## HfSSe (P3m1), 2D form, 1-layer
DFT (LDA) results
theoretical band gap: 0.6 eV

## monoclinic In₂Ge₂O₇ (1 1 0), 15.9 Å thick
HSE06@PBE results
remark: doubtful: the step to a band edge, which was taken from another method's bands, may not hold here
theoretical band gap: 3.2 eV
expt.: bulk In2Ge2O7 (C2/m): band gap = 4.43 eV

## quartz (SiO₂) (P3₁21), (0001)-oriented surface, 9.1 Å thick
HSE06@PBE results
theoretical band gap: 5.5 eV
expt.: bulk SiO2 (quartz, P3121): band gap = 9.0 eV (approximate)

## IrCoAl₂ (1 1 0) (Fm3̄m), 8.3 Å thick
DFT-PBE results
theoretical band gap: 0.0 eV

## TaNbO₅ (Pmc2₁)
DFT-PBE results
theoretical band gap: 2.7 eV

## CsK₃Ag₂SbBi (Pm)
hybrid DFT (HSE06) results
theoretical band gap: 1.4 eV

## L12 AuCu3 (Pm-3m), (111) surface, 10.9 Å film
DFT-PBE results
theoretical band gap: 0.0 eV
expt.: bulk AuCu3 (Pm-3m): band gap = 0 eV (a metal, no gap)

## ordered Sn₀.₂₅Si₀.₇₅ (P4̄m2)
DFT-PBE results
theoretical band gap: 0.2 eV

## Sn₂Si₂Ge₃C (Fmm2)
DFT-PBE results
theoretical band gap: 0.0 eV

## NbWCN (112̄0) (P3m1), 4.4 Å thick
DFT (r2SCAN) results
theoretical band gap: 0.0 eV

## zinc-blende AlP (F-43m)
rSCAN results
theoretical band gap: 1.9 eV
expt.: band gap = 2.45 eV (300 K, indirect absorption edge)

## zincblende SnC
hybrid DFT (HSE06) results
theoretical band gap: 1.6 eV

## SnMgO₂ (0 1 0) (P2₁/m), 5.3 Å thick
HSE06@PBE results
theoretical band gap: 2.4 eV

## CdS, (110)-oriented film, ~10 Å thick, outermost S replaced by O
HSE06@PBE results
theoretical band gap: 1.6 eV

## Zn₄SeO₃ (P4̄3m)
DFT-PBEsol results
theoretical band gap: 0.0 eV

## ordered WS₁.₅Te₀.₅ (Pmn2₁), 2D form, N = 2 layers
HSE06@PBE results
theoretical band gap: 1.2 eV

## PbSb₂O₆ (112̄0) (P3̄1m), 5.4 Å thick
DFT (r2SCAN) results
theoretical band gap: 3.0 eV
expt.: PbSb2O6 (P-31m): optical gap = 3.54 eV (taking the edge as indirect, at an unstated temperature, by diffuse reflectance, on a powder)

## ordered Al₀.₇₅Ga₀.₂₅As (P4̄3m)
HSEsol results
theoretical band gap: 1.7 eV
expt.: Al0.75Ga0.25As (alloy, F-43m): band gap = 2.0 eV (300 K, indirect, Schottky barrier photoresponse)

## ZrBr₃Cl (P1)
DFT (LDA) results
theoretical band gap: 2.6 eV

## In₃AlGa₂S₃Se₃ (Cm), 2D form, 1-layer
PBE0@PBE results
theoretical band gap: 2.9 eV

## PbSnO₂ (P4/nmm), 2D form, N = 4 layers
PBE0@PBE results
theoretical band gap: 2.0 eV

## CdHgTe2, (11-20) film, about 7 Å thick ({110} on the underlying cubic axes), with S for the outermost Te
HSE06@PBE results
theoretical band gap: 1.1 eV

## Sb₃N₅ (0 0 1) (Cmcm), 10.4 Å thick
DFT-PBEsol results
theoretical band gap: 0.3 eV

## ordered Ga₀.₅Al₀.₅N (112̄0) (P3m1), 6.2 Å thick
HSE06@PBE results
theoretical band gap: 3.6 eV